| Crystal | Symmetry | System | Theory | Remark | Highest optical phonon frequency at Γ [cm-1] | experimental value |
|---|---|---|---|---|---|---|
| CsCdIBr2 | P4/mmm | - | PET-OMAD-S (machine-learned potential) | without LO-TO splitting | 148 | - |
| SnSi9 | I-4m2 | -1% uniaxial strain along [001] | PET-MAD-S 1.6 (machine-learned potential) | without LO-TO splitting | 499 | - |
| zinc-blende Sn0.5Si0.5 | - | -1.5% isotropic strain within the (111) plane | GFN1-xTB (tight binding) | without LO-TO splitting | 368 | - |
| ordered Cd0.5Zn0.5S0.5Se0.5 | P3m1 | same cell size and shape as MgZnSSe | LDA | without LO-TO splitting | 358 | - |
| Rb2SnGeBr6 | P4/mmm | - | PET-OMAD-S+D3(BJ) (machine-learned potential) | without LO-TO splitting | 165 | - |
| TiWS3Se | P3m1 | - | GFN1-xTB (tight binding) | without LO-TO splitting | 436 | - |
| CdPbSSe | P3m1 | same cell size and shape as CdHgSSe | PBE | without LO-TO splitting | 305 | - |
| Zn3Sb2P4 | P-43m | - | MACE-MPA-0 (machine-learned potential) | without LO-TO splitting | 250 | - |
| Mg2CaHgTe4 | R3m | - | SevenNet-l3i5 (machine-learned potential) | without LO-TO splitting | 212 | - |
| Al2PAs | P3m1 | +0.5% uniaxial strain along [11-20] | LDA | without LO-TO splitting | 463 | - |
| InSbSe2Te | R3m | - | PET-OMat-S+D3(BJ) (machine-learned potential) | without LO-TO splitting | 189 | - |
| Na3Bi (sodium bismuthide) | Fm-3m | - | PBE | without LO-TO splitting | 150 | - |
| Sr2SnZrO6 | I4/m | - | MACE-MPA-0 (machine-learned potential) | without LO-TO splitting | 727 | - |
| NaLaO2 (sodium lanthanum oxide) | R-3m | - | MACE-MPA-0 (machine-learned potential) | without LO-TO splitting | 403 | - |
| AuCuCl2 | P3m1 | - | PET-OMat-S (machine-learned potential) | without LO-TO splitting | 288 | - |
| ordered In0.5Ga0.5Se | P4/mmm | - | MACE-MPA-0 (machine-learned potential) | without LO-TO splitting | 141 | - |
| sphalerite (zinc sulphide) | - | +2% (001) biaxial strain, out-of-plane dimension fixed | LDA | without LO-TO splitting | 273 | unstrained ZnS (F-43m): highest zone-centre phonon = 277.5 cm⁻¹ (16 K, Raman scattering) |
| GaB3N3P | Pmm2 | - | PBE+D3(BJ) | without LO-TO splitting | 1299 | - |
| PbSnC2 | P3m1 | - | PBEsol | without LO-TO splitting | 625 | - |
| ordered Ga0.8Al0.2As0.4Sb0.6 | R3m | - | PET-OMat-S (machine-learned potential) | without LO-TO splitting | 321 | - |
| LiBiO3 (lithium bismuthate) | R-3 | - | SevenNet-0 (machine-learned potential) | without LO-TO splitting | 524 | - |
| PbFCl | P63/mmc | -1% uniaxial strain along [0001] | PBE | without LO-TO splitting | 237 | - |
| cubic hafnia | - | P = 8 GPa | PBE | without LO-TO splitting | 598 | HfO2 (monoclinic, P21/c) at ambient pressure: highest zone-centre phonon = 774 cm⁻¹ (highest Raman-active mode, Raman spectroscopy) |
| Li2Zn | P6/mmm | - | PBE | without LO-TO splitting | 382 | - |